First-principles data

Q: What does r2SCAN meta-GGA give for the Co1 Pd1 Zr4(101) surface (P4/mcc) (6.2 Å film)?
A: The density of electronic states g(E) within roughly 0.2 eV on either side of the Fermi level is 1.027 states/eV per atom.

Task: estimate the PET-OMat-S (machine-learned potential) result for Ce1 Cu1 La1 Mg4 Pt1 (Amm2).
Answer: volume per atom 23 Å3/atom

Experimentally, undoped Cu2ZnSnSe4 (I-4) has a band gap of 1.0 eV.
Q: What does B1WC give for Ru_Sn in kesterite copper zinc tin selenide (1 in 4)?
A: The theoretical max. energy gap near EF is 1.052 eV and the theoretical E_gap (HOMO-LUMO) is 1.052 eV.

Task: estimate the rev-vdW-DF2 result for a (110) film of Cr3Pd2 (about 8 Å thick, with Ta for the outermost Cr) (remark: doubtful).
Answer: electron work function 4.8 eV

Task: estimate the r²SCAN0 result for Ga substituting for In in MgCuInTe3 (Cm) (1 in 6).
Answer: theoretical max. energy gap near EF 2.318 eV and theoretical E_gap (HOMO-LUMO) 2.318 eV

Task: estimate the PBE0-1/3 result for Tl substituting for Hg in Rb6HgS4 (P63mc) (1 in 4).
Answer: theoretical max. energy gap near EF 1.672 eV, theoretical E_gap (HOMO-LUMO) 1.575 eV, total magnetization of the cell 1 Bohr magnetons and highest spin moment of any atom 0.195 Bohr magnetons

Task: estimate the r2SCAN meta-GGA result for RbGaF3 (P-1).
Answer: volume per atom 19 Å3/atom

Q: What does GGA-PBEsol give for Si_Ga in Au1 Cu2 Ga1 Te4 (I-42m) (1 in 4)?
A: The density of electronic states g(E) within roughly 0.4 eV on either side of the Fermi level is 0.493 states/eV per atom.

Q: What does HSE06 hybrid DFT give for an ultrathin sheet of Br3 Li1 Sn1?
A: The electron affinity is 3.4 eV.

Q: What does HSE06 hybrid DFT give for A-type Y2O3 (P-3m1)?
A: The unit-cell edge length a is 3.645 Å and the c is 5.844 Å.

Q: What does HSE06 hybrid DFT give for Ag1 Ge1 P3 Si1 (Cm) (remark: doubtful)?
A: The theoretical direct band gap is 0.402 eV.

Task: estimate the HSE06 hybrid DFT result for the Cu1 Mg1 P1(10-10) surface (P-62m) (21.7 Å film).
Answer: theoretical direct band gap 0.489 eV

Q: What does r²SCAN+D4 give for Si substituting for Ga (site 1 of 4) in Ga4AlP3As2 (R3m) (1 in 16)?
A: The substitution energy is 1.7 eV.

Q: What does MACE-MPA-0 (machine-learned potential) give for Cr_Nb (site 1 of 3) in Al2 C2 Mo1 Nb3 (P3m1) (1 in 12)?
A: The substitution energy is 1.2 eV.

Task: estimate the HSEsol result for P_N (site 5 of 5) in C2 Hf4 N5 Zr3 (I4mm) (20% P).
Answer: density of electronic states g(E) within roughly 0.4 eV on either side of the Fermi level 0.227 states/eV per atom

Q: What does WC give for Cu2 Ni2 Ru1 (R-3m) (remark: doubtful: it includes the strain energy of another functional's geometry)?
A: The enthalpy of formation is 0.1 eV/atom.

In experiments on MgO (Fm-3m), the electron affinity is 1.2 eV.
Task: estimate the GGA-PBEsol result for the magnesium monoxide(11-20) surface (P6_3mc) (8.1 Å film).
Answer: electron affinity 2.7 eV

Q: What does r²SCAN+rVV10 give for neutral Vac_Pd (site 3 of 4) in Cu4 In1 Pd7 (P-1) (24-atom cell) (remark: doubtful: the average over energy may be far from the value at the Fermi level itself, and can even change the other way)?
A: The density of electronic states g(E) within roughly 0.4 eV on either side of the Fermi level is 0.494 states/eV per atom.

Task: estimate the r2SCAN meta-GGA result for neutral Vac_Al (2-fold site) in Ag2 Al5 Sr1 (Immm) (32-atom cell).
Answer: average nearest-neighbor outward relaxation at the defect site -0.181 Å and largest host-atom relaxation distance 0.181 Å

Task: estimate the BEEF-vdW result for Cu substituting for Ni in Ru3Ni (P-6m2) (1 in 9).
Answer: density of electronic states g(E) within roughly 0.4 eV on either side of the Fermi level 1.015 states/eV per atom

Task: estimate the TASK result for Ga substituting for Si in GeSiN2O (Cc) (25% Ga).
Answer: theoretical max. energy gap near EF 4.797 eV and theoretical E_gap (HOMO-LUMO) 0.000 eV

Q: What does vdW-DF3-opt2 give for the (010) surface of Sc2IrCoGa4 (Amm2) (10.2 Å film)?
A: The electron work function is 4.6 eV.

Task: estimate the optPBE-vdW result for a neutral Zn interstitial in MgZn2SeTe2 (P3m1) (24-atom cell, from the pure elements) (remark: doubtful: it includes the strain energy of another functional's geometry).
Answer: defect formation enthalpy ΔHf 2.1 eV

Task: estimate the TASK result for the O3 Pb1 Rb2(110) surface (Pnma) (7.9 Å film).
Answer: theoretical E_gap 2.8 eV

Task: estimate the HSE06 hybrid DFT result for Sn_Zn (site 4 of 7) in Mg1 O8 Zn7 (R3m) (1 in 21) (remark: doubtful: it includes the strain energy of another functional's geometry).
Answer: substitution energy 2.1 eV

Task: estimate the HSE06 hybrid DFT result for an ultrathin sheet of Ca1 Cl2 O2 Pb2 (C2/m) (2 layers).
Answer: valence band maximum below the vacuum level 6.7 eV

Task: estimate the DFT-LDA result for Zn_Al in Al1 Cu1 In1 (Ima2) (12.5% Zn).
Answer: density of electronic states g(E) within roughly 0.4 eV on either side of the Fermi level 0.356 states/eV per atom

Q: What does r²SCAN+D3(BJ)-ATM give for Cu13 O26 Sc11 Ti2 (P1) (far pair)?
A: The total magnetization of the cell is 2 Bohr magnetons and the highest spin moment of any atom is 0.731 Bohr magnetons.

Task: estimate the GGA-PBEsol result for Cr1 Pt4 Rh1 (Cm).
Answer: density of electronic states g(E) within roughly 0.4 eV on either side of the Fermi level 1.355 states/eV per atom, electron spin polarization in an energy window around EF 21.80 % and highest spin moment of any atom 1.307 Bohr magnetons

Task: estimate the r2SCAN meta-GGA result for Ba1 Ca1 La1 Sr1 Te4 (P2/m).
Answer: shear sound speed (polycrystalline) 2.113 km/s and Debye temperature from elastic constants 210.5 K

Experimentally, RuO2 (P42/mnm) has a volume of 10.45 Å³/atom (diffraction).
Q: What does HSE06 hybrid DFT give for rutile-type ruthenia?
A: The volume per atom is 10 Å3/atom.

Q: What does r²SCAN+SOC give for I_S (site 2 of 3) in a sheet of Mo1 S3 Se1 V1 (16.7% I)?
A: The density of electronic states g(E) within roughly 0.4 eV on either side of the Fermi level is 0.362 states/eV per atom.